alpha-lithia (at 4.5 GPa) was studied in rigid-ion Morse (force field), where its V/N equals 8.0 Å^3/atom. In the lab, Li2O (Fm-3m) at ambient pressure shows a volume of 8.23 Å³/atom (diffraction).

Within PBEsol, an ultrathin sheet of MoTe2 (molybdenum ditelluride) (+1.6% biaxial strain in its plane) is found to have a work function Φ of 4.62 eV.

PbAl2HfO6 (space group I-42m) (at 20 GPa) was studied in PET-MAD-S 1.6 (machine-learned potential), where its V/N equals 9.5 Å^3/atom.

Within LDA, trigonal In2Zr4BO (space group #164) (at 8 GPa) is found to have an electronic density of states at the Fermi level N(EF) of 0.459 states/eV per atom.

Ga3AlO6 (space group Cm) (+3% uniaxial strain along [001]) was studied in PBE (remark: doubtful), where its directionally averaged hole effective mass (harmonic mean) equals 3.763 m_e.

Within PBE, rock-salt chromium mononitride (remark: not the ground state) is found to have a magnetic moment per atom of 1.27 μB/atom.

cubic WS3 (tungsten trisulphide) (space group #221) (+2.4% biaxial strain in the (111) plane) was studied in r2SCAN, where its V/N equals 25.9 Å^3/atom.

rhombohedral GaInPAs (space group #160) (-0.75% biaxial strain in the (0001) plane) was studied in GFN1-xTB (tight binding), where its lowest zone-center optical phonon frequency (negative if imaginary) equals 33.96 cm⁻¹.

hexagonal CO2 (carbon dioxide) (space group #180) was studied in PBEsol (remark: doubtful), where its directionally averaged hole effective mass (harmonic mean) equals 1.731 m_e.

Ta2O5 (space group C2/m) (started as C2) was studied in PBE (remark: doubtful: it includes the strain energy of another functional's geometry), where its formation energy from the elements equals -2.85 eV per atom. Experimentally, Ta2O5 (phase not stated) has a formation enthalpy of -2060 kJ/mol.

Within r2SCAN, rhombohedral Co3YB4O12 (space group #155) is found to have a magnetic moment per atom of 0.00 μB/atom.

Gd2Sn2O7 (space group Fd-3m) was studied in PBE, where its magnetic moment per atom equals 1.27 μB/atom.

Within LAK, rhombohedral WV8Ta3 (space group #160) (+1.2% biaxial strain in the (0001) plane) is found to have a density of electronic states g(E) within roughly 0.4 eV on either side of the Fermi level of 0.732 states/eV per atom.

orthorhombic Zr2CaSrO6 (space group #65) (on the lattice of BaCaZr2O6) was studied in r2SCAN, where its avg. NN distance rNN equals 2.204 angstrom and its mean distance between the strontium site and the 8 closest atoms equals 2.762 angstrom.

AlB2-type VB2 (space group P6/mmm) (-3% biaxial strain in the (0001) plane) was studied in BLYP (remark: without LO-TO splitting), where its highest optical phonon frequency at Γ equals 988 cm⁻¹.

orthorhombic MoCrN2 (space group #25) was studied in PBEsol, where its formation energy from the elements equals -0.58 eV per atom.